Formula & Symmetry & Case & Theory & Remark & Result & lab value \\
\hline
Ca$_6$O$_4$SSe & P-3m1, #164 & - & SevenNet-0 (machine-learned potential) & - & Hill shear modulus 43.41 GPa; Hill-averaged Young's modulus 108.3 GPa; elastic stiffness constant C$_{11}$ 125.9 GPa; elastic stiffness constant C$_{12}$ 55.03 GPa; elastic stiffness constant C$_{13}$ 38.16 GPa; elastic stiffness constant C$_{33}$ 130.7 GPa & - \\
zinc blende copper(I) chloride & - & - & GFN1-xTB (tight binding) & - & Hill shear modulus 12.61 GPa; Hill-averaged Young's modulus 35.33 GPa; elastic stiffness constant C$_{11}$ 69.53 GPa; elastic stiffness constant C$_{12}$ 54.81 GPa; elastic stiffness constant C$_{44}$ 18.08 GPa & shear modulus 8.78 GPa (zincblende, Hill average from single-crystal stiffnesses, ultrasonic pulse), Young's modulus 24.8 GPa, C11 45.4 GPa (cubic, single crystal, 298 K), C12 36.3 GPa (sphalerite), C44 15.35 GPa (sphalerite) \\
Ga$_5$InP$_6$ & P3m1, #156 & - & GFN1-xTB (tight binding) & - & Hill shear modulus 35.06 GPa; Hill-averaged Young's modulus 90.32 GPa; elastic stiffness constant C$_{11}$ 120.4 GPa; elastic stiffness constant C$_{12}$ 49.95 GPa; elastic stiffness constant C$_{13}$ 40.02 GPa; elastic stiffness constant C$_{33}$ 138.2 GPa & - \\
CdMg$_6$O$_7$ & R-3m, #166 & - & MACE-MPA-0 (machine-learned potential) & - & Hill shear modulus 93.82 GPa; Hill-averaged Young's modulus 231.9 GPa; elastic stiffness constant C$_{11}$ 284.1 GPa; elastic stiffness constant C$_{12}$ 81.08 GPa; elastic stiffness constant C$_{13}$ 71.48 GPa; elastic stiffness constant C$_{33}$ 301.6 GPa & - \\
lithium indium oxide & Cmmm, #65 & - & SevenNet-l3i5 (machine-learned potential) & - & Hill shear modulus 18.76 GPa; Hill-averaged Young's modulus 51.64 GPa & - \\
indium nitride & Fm-3m, #225 & same cell size and shape as YN & WC & - & Hill shear modulus 65.03 GPa; Hill-averaged Young's modulus 156.6 GPa; elastic stiffness constant C$_{11}$ 134.0 GPa; elastic stiffness constant C$_{12}$ 65.50 GPa; elastic stiffness constant C$_{44}$ 99.73 GPa & - \\
BaLi2 & P6/mmm & - & PET-OMat-S (machine-learned potential) & - & Hill shear modulus 4.28 GPa; Hill-averaged Young's modulus 11.14 GPa; elastic stiffness constant C$_{11}$ 17.99 GPa; elastic stiffness constant C$_{12}$ 7.27 GPa; elastic stiffness constant C$_{13}$ 8.91 GPa; elastic stiffness constant C$_{33}$ 8.33 GPa & - \\
MgHg5Se3Te3 & P3m1 & on the lattice of MgCd5Se3Te3 & PBEsol & doubtful: the k-mesh, or the interpolation on it, may be too coarse & Hill shear modulus 10.59 GPa; Hill-averaged Young's modulus 29.57 GPa; elastic stiffness constant C$_{11}$ 62.17 GPa; elastic stiffness constant C$_{12}$ 47.02 GPa; Voigt-Reuss-Hill Poisson ratio ν$_{VRH}$ 0.396; polycrystalline longitudinal sound velocity 2.882 km/s & - \\
ordered Sn$_{0.5}$Ge$_{0.5}$ & F-43m, #216 & - & PET-OMAD-S (machine-learned potential) & - & Hill shear modulus 25.38 GPa; Hill-averaged Young's modulus 64.97 GPa; energy relative to the P3m1 phase -36.31 meV per atom; Voigt-Reuss-Hill Poisson ratio ν$_{VRH}$ 0.280; Vickers hardness predicted by an empirical model 3.832 GPa; polycrystalline longitudinal sound velocity 3.861 km/s & - \\
InGaScAlSe6 & R3 & - & SevenNet-l3i5 (machine-learned potential) & - & Hill shear modulus 17.44 GPa; Hill-averaged Young's modulus 47.71 GPa; elastic stiffness constant C$_{11}$ 89.72 GPa; elastic stiffness constant C$_{12}$ 52.11 GPa; elastic stiffness constant C$_{13}$ 40.98 GPa; elastic stiffness constant C$_{33}$ 94.91 GPa & - \\
antifluorite magnesium stannide & Fm-3m, #225 & same cell size and shape as Mg$_2$Pb & WC & - & Hill shear modulus 26.50 GPa; Hill-averaged Young's modulus 64.39 GPa; elastic stiffness constant C$_{11}$ 68.58 GPa; elastic stiffness constant C$_{12}$ 22.19 GPa; elastic stiffness constant C$_{44}$ 28.96 GPa; Voigt-Reuss-Hill Poisson ratio ν$_{VRH}$ 0.215 & unstrained Mg2Sn (Fm-3m): shear modulus 34.2 GPa (single crystal, isotropic average of measured single-crystal elastic constants), C11 82.4 GPa, C12 20.8 GPa (sound velocities), C44 36.6 GPa \\
ordered Zn$_{0.5}$Hg$_{0.5}$Te & P3m1, #156 & same cell size and shape as CdHgTe$_2$ & LDA & - & Hill shear modulus 17.67 GPa; Hill-averaged Young's modulus 44.13 GPa; elastic stiffness constant C$_{11}$ 52.32 GPa; elastic stiffness constant C$_{12}$ 19.36 GPa; elastic stiffness constant C$_{13}$ 13.39 GPa; elastic stiffness constant C$_{33}$ 67.23 GPa & - \\
boron nitride & P-6m2, #187 & - & rVV10 & - & Hill shear modulus 92.24 GPa; Hill-averaged Young's modulus 226.5 GPa; elastic stiffness constant C$_{11}$ 858.6 GPa; elastic stiffness constant C$_{12}$ 200.4 GPa; elastic stiffness constant C$_{13}$ -1.15 GPa & BN (phase not stated): Young's modulus 83 GPa (ceramic, hot-pressed, 5% porosity); BN (zincblende, F-43m): shear modulus 410 GPa (ceramic, resonance ultrasound spectroscopy with micromechanics correction) \\
InGaPBi & Pmm2 & - & MACE-MPA-0 (machine-learned potential) & doubtful: it relaxed to a cell whose proportions differ from the given one's by over 8% & Hill shear modulus 13.53 GPa; Hill-averaged Young's modulus 37.02 GPa; Voigt-Reuss-Hill Poisson ratio ν$_{VRH}$ 0.368; polycrystalline longitudinal sound velocity 3.281 km/s; transverse acoustic velocity v$_T$ in polycrystalline form 1.497 km/s; elastic Debye temperature θ$_D$ 163.1 K & - \\
CaFe2O4 & I41/amd & - & PET-OMat-S (machine-learned potential) & doubtful: it relaxed to a cell whose proportions differ from the given one's by over 8% & Hill shear modulus 27.01 GPa; Hill-averaged Young's modulus 76.18 GPa; Voigt-Reuss-Hill Poisson ratio ν$_{VRH}$ 0.410; polycrystalline longitudinal sound velocity 6.583 km/s; transverse acoustic velocity v$_T$ in polycrystalline form 2.570 km/s; elastic Debye temperature θ$_D$ 373.6 K & - \\
ordered Sn$_{0.2}$Ge$_{0.1}$Si$_{0.7}$ & R3m, #160 & - & GFN1-xTB (tight binding) & - & Hill shear modulus 28.84 GPa; Hill-averaged Young's modulus 76.20 GPa; elastic stiffness constant C$_{11}$ 107.9 GPa; elastic stiffness constant C$_{12}$ 46.59 GPa; elastic stiffness constant C$_{13}$ 49.61 GPa; elastic stiffness constant C$_{33}$ 135.1 GPa & - \\
monoclinic HfNbO4 & Pc & - & SevenNet-l3i5 (machine-learned potential) & - & Hill shear modulus 73.31 GPa; Hill-averaged Young's modulus 194.4 GPa; Voigt-Reuss-Hill Poisson ratio ν$_{VRH}$ 0.326; polycrystalline longitudinal sound velocity 5.843 km/s; transverse acoustic velocity v$_T$ in polycrystalline form 2.970 km/s; elastic Debye temperature θ$_D$ 443.3 K & - \\
2H-aluminum nitride & - & - & CHGNet 0.3.0 (machine-learned potential) & - & Hill shear modulus 69.96 GPa; Hill-averaged Young's modulus 189.5 GPa; elastic stiffness constant C$_{11}$ 314.1 GPa; elastic stiffness constant C$_{12}$ 181.5 GPa; elastic stiffness constant C$_{13}$ 162.0 GPa; elastic stiffness constant C$_{33}$ 310.0 GPa & shear modulus 131 GPa, Young's modulus 345 GPa (298 K), C11 410 GPa, C12 140 GPa, C13 98.9 GPa (single crystal, ultrasonic pulse-echo), C33 395 GPa (hexagonal, single crystal, 298 K) \\
Ge$_4$PdPt$_3$ & Pm, #6 & - & PET-OMat-S (machine-learned potential) & - & Hill shear modulus 45.64 GPa; Hill-averaged Young's modulus 123.3 GPa; Voigt-Reuss-Hill Poisson ratio ν$_{VRH}$ 0.350; polycrystalline longitudinal sound velocity 4.042 km/s; transverse acoustic velocity v$_T$ in polycrystalline form 1.939 km/s; elastic Debye temperature θ$_D$ 253.5 K & - \\
InNbO$_8$TaY & P2, #3 & - & MACE-MPA-0 (machine-learned potential) & - & Hill shear modulus 46.18 GPa; Hill-averaged Young's modulus 124.6 GPa; Voigt-Reuss-Hill Poisson ratio ν$_{VRH}$ 0.349; polycrystalline longitudinal sound velocity 5.537 km/s; transverse acoustic velocity v$_T$ in polycrystalline form 2.665 km/s; elastic Debye temperature θ$_D$ 380.4 K & - \\
MoSi$_6$W$_2$ & C222, #21 & - & PBEsol & doubtful & Hill shear modulus 159.3 GPa; Hill-averaged Young's modulus 388.4 GPa; Voigt-Reuss-Hill Poisson ratio ν$_{VRH}$ 0.219; polycrystalline longitudinal sound velocity 7.101 km/s; transverse acoustic velocity v$_T$ in polycrystalline form 4.259 km/s; elastic Debye temperature θ$_D$ 592.4 K & - \\
zinc blende magnesium oxide & - & - & rigid-ion Morse (force field) & - & Hill shear modulus 29.96 GPa; Hill-averaged Young's modulus 83.04 GPa; energy relative to wurtzite 23.48 meV per atom; Voigt-Reuss-Hill Poisson ratio ν$_{VRH}$ 0.386; polycrystalline longitudinal sound velocity 7.645 km/s; transverse acoustic velocity v$_T$ in polycrystalline form 3.295 km/s & MgO (Fm-3m): Young's modulus 310 GPa (at room temperature, on a single crystal), Poisson's ratio 0.18 (295 K, Voigt-Reuss-Hill average of measured elastic constants), transverse speed of sound 6.041 km/s; MgO (rock salt, Fm-3m): shear modulus 130 GPa (293 K), longitudinal speed of sound 9.67 km/s (300 K, Hill average of single-crystal constants, ultrasonic pulse) \\
AlGa$_2$N$_3$ & P6$_3$mc, #186 & - & SevenNet-0 (machine-learned potential) & - & Hill shear modulus 95.21 GPa; Hill-averaged Young's modulus 244.2 GPa; elastic stiffness constant C$_{11}$ 328.2 GPa; elastic stiffness constant C$_{12}$ 142.7 GPa; elastic stiffness constant C$_{13}$ 102.5 GPa; elastic stiffness constant C$_{33}$ 331.7 GPa & - \\
AlGaInN$_3$ & P3m1, #156 & - & PET-OMat-S (machine-learned potential) & - & Hill shear modulus 121.0 GPa; Hill-averaged Young's modulus 300.4 GPa; elastic stiffness constant C$_{11}$ 395.7 GPa; elastic stiffness constant C$_{12}$ 120.2 GPa; elastic stiffness constant C$_{13}$ 65.65 GPa; elastic stiffness constant C$_{33}$ 443.1 GPa & - \\